{"formula": "1T-HfS2", "sg": "P-3m1", "xc": "PBE0@PBE", "calculated band gap [eV]": 2.61, "observed": "band gap = 1.7 eV"}
{"formula": "ordered In₀.₂₅Ga₀.₅Al₀.₂₅Sb₀.₅As₀.₅", "sg": "Cm", "xc": "PBE+D3", "remark": "doubtful: the gap is so narrow that the bands may be crossed or inverted", "calculated band gap [eV]": 0.11}
{"formula": "lead tetrafluoride", "sg": "I4/mmm", "case": "nanosheet, N = 3 layers", "xc": "PBE+D3", "calculated band gap [eV]": 2.32}
{"formula": "Zn₂MgS₃(010) surface", "sg": "Cc", "case": "17.2 Å thin film", "xc": "PBE0@PBE", "calculated band gap [eV]": 4.65}
{"formula": "PbTi₃", "sg": "P6₃/mmc", "xc": "DFT (PBE)", "calculated band gap [eV]": 0.00}
{"formula": "RuIr", "sg": "P4/mmm", "case": "(110) surface, 3.8 Å film", "xc": "DFT (PBEsol)", "calculated band gap [eV]": 0.00}
{"formula": "CaKCO₃F(112̄0) surface", "sg": "P6̄m2", "case": "7.7 Å thin film", "xc": "DFT (r2SCAN)", "calculated band gap [eV]": 4.57}
{"formula": "ordered Cd₀.₅Zn₀.₅O(010) surface", "sg": "Pmc2₁", "case": "6.1 Å thin film", "xc": "HSE06@PBE", "calculated band gap [eV]": 2.26}
{"formula": "ZnSn₂O₃", "sg": "P2₁/m", "xc": "HSE06@PBE", "calculated band gap [eV]": 1.26}
{"formula": "alpha-sodium azide(100) surface", "case": "17.7 Å thin film", "xc": "HSE06@PBE", "calculated band gap [eV]": 5.37}
{"formula": "ZnTe", "case": "(10-10) film, about 7 Å thick", "xc": "HSE06@PBE", "calculated band gap [eV]": 2.61}
{"formula": "α-tin monoxide", "case": "nanosheet, N = 5 layers", "xc": "PBE+D3", "calculated band gap [eV]": 0.39, "observed": "SnO (P4/nmm): optical gap = 4.2 eV (nanostructure, 1 layer, electron energy-loss onset)"}
{"formula": "SnGe₂SeTe₂(010) surface", "sg": "Cm", "case": "10.4 Å thin film", "xc": "HSE06@PBE", "calculated band gap [eV]": 0.69}
{"formula": "SnRbCsCl₆", "sg": "F4̄3m", "xc": "GW (G0W0 from PBE)", "calculated band gap [eV]": 5.10}
{"formula": "wurtzite ZnO", "sg": "P63mc", "xc": "GLLB-SC", "calculated band gap [eV]": 2.25, "observed": "band gap = 3.38 eV (wurtzite)"}
{"formula": "Hg₂P₃Cl", "sg": "C2/c", "xc": "HSE06@PBE", "calculated band gap [eV]": 1.67}